Computed values

At the r2SCAN+rVV10 level, alpha-PbO (applied [100]–[001] shear of +4.5%) shows an energy relative to the unstrained cell of 2.679 meV/atom and a shear stress of 0.962 GPa.
According to optPBE-vdW, YbBi2O4I (P4/mmm) has a density of states within about 0.2 eV of the Fermi level of 0.611 states/eV per atom.
Experiment gives Ir1 O4 Sr2 (I41/acd) a bulk modulus of 162 GPa (20 K, synchrotron powder XRD in a diamond anvil cell with helium). According to GGA-PBEsol, tetragonal Ir1 O4 Sr2 (I4/mmm) (remark: doubtful) has a bulk modulus of 151 GPa.
According to GGA-PBEsol, tetragonal Cu1 Ga2 Mn1 Rh4 (P4/mmm) has a volume of 13.1 Å³/atom.
According to MEAM (force field), Fe7Ni2 (P-3m1) (+1.2% biaxial strain in the (0001) plane) has an energy relative to the unstrained cell of 3.706 meV/atom and a mean in-plane stress, positive in tension of 4.161 GPa.
At the HSE level, orthorhombic Ca1 Ir1 Pt1 Sn4 Sr1 (Amm2) ((001) biaxial strain, ε∥ = +1%, ε⊥ = 0) shows a theoretical band gap of 0.00 eV.
At the optPBE-vdW level, SrCa2Te3 (C2/m) (C2/m order) shows a volume of 34.5 Å³/atom.
According to DFT-LDA, trigonal Ba1 Se3 Y2 (P3̄m1) (ordering with P3m1 symmetry, 17% of pairs unlike) (remark: doubtful: it includes the strain energy of another functional's geometry) has an energy relative to the C2/m order of 22.32 meV/atom.
According to PET-OMAD-S (machine-learned potential), hexagonal Ga1 Hf6 Si1 (P6̄m2) has a bulk modulus of 115 GPa.
At the r²SCAN level, tetragonal ordered GeS₀.₂₅Se₀.₅Te₀.₂₅ (I4̄m2) shows an energy of formation of -0.06 eV/atom.
At the HSE level, monoclinic F3 In2 (C2/m) (+1.5% isotropic strain within the (001) plane) shows a lattice constant a of 15.92 Å, a lattice constant b of 4.377 Å, a lattice constant c of 5.916 Å, a density of 5.024 g/cm³, a mean distance to the nearest neighbour of 2.222 Å and a shortest distance from F to its first shell of neighbours of 2.138 Å.
At the r²SCAN level, monoclinic ordered In₁.₅Al₁.₅As₂Bi (Cm) shows a density of 5.551 g/cm³, a mean distance to the nearest neighbour of 2.571 Å, a lattice constant a of 16.02 Å, a lattice constant b of 4.292 Å, a lattice constant c of 10.34 Å and a β of the conventional cell of 105.8 °.
According to AK13, C14H4S12 (P-1) (at 6 GPa) has a theoretical smallest direct gap of 1.233 eV.
At the GGA-PBEsol level, monoclinic In2 Se1 (C2/m) (cell parameters taken from In₂Te) (remark: doubtful) shows a density of states within about 0.2 eV of the Fermi level of 0.220 states/eV per atom.
According to r²SCAN, PbSiP2 (I-42d) has a volume of 22.7 Å³/atom.
At the r²SCAN level, triclinic ordered Mo₀.₅W₀.₅Cr₅ (P1̄) shows an energy of formation of 0.27 eV/atom.
At the DFT-LDA level, rhombohedral ordered ScP₀.₅As₀.₅ (R3̄m) shows a density of states within about 0.2 eV of the Fermi level of 0.144 states/eV per atom.
At the r²SCAN level, HfTiP (P-62m) (+1% uniaxial strain along [11-20], other dimensions held) shows a mean distance to the nearest neighbour of 2.590 Å, a shortest distance from Hf to its first shell of neighbours of 2.736 Å and a longest distance from Hf to its first shell of neighbours of 3.039 Å.
According to r2SCAN+rVV10, trigonal Hf1 S3 Ta1 Te1 (P3m1) (remark: doubtful) has a density of states within about 0.2 eV of the Fermi level of 0.460 states/eV per atom.
Experimentally, Fe2 Sn1 (P63/mmc) has a volume of 13.45 Å³/atom (diffraction). At the HSE level, trigonal Fe2 Sn1 (P3̄m1) shows a volume of 15.7 Å³/atom.
At the PBE0 level, tetragonal Cu2 Na1 S4 V1 (P4̄2m) (cell parameters taken from NaCu₂VSe₄) shows a theoretical band gap of 2.72 eV.
According to PBEsol+DMFT, Mg2HfZrCo2Ga2 (P-4m2) (on the lattice of Mg2HfZrRh2Ga2) has a largest lasting moment of a d shell in the paramagnet of 0.873 μB, a largest instantaneous moment of a d shell of 1.595 μB and a mass enhancement of the quasiparticles of 2.431.
At the r2SCAN+rVV10 level, monoclinic Cl2 H1 K1 (P2₁/m) shows an energy of formation of -1.44 eV/atom.
According to PET-MAD-S 1.6+D3(BJ) (machine-learned potential), tetragonal ordered AgAl₀.₅Ga₀.₅Se₂ (I4̄) (remark: without LO-TO splitting) has a top optical phonon of 349 cm-1.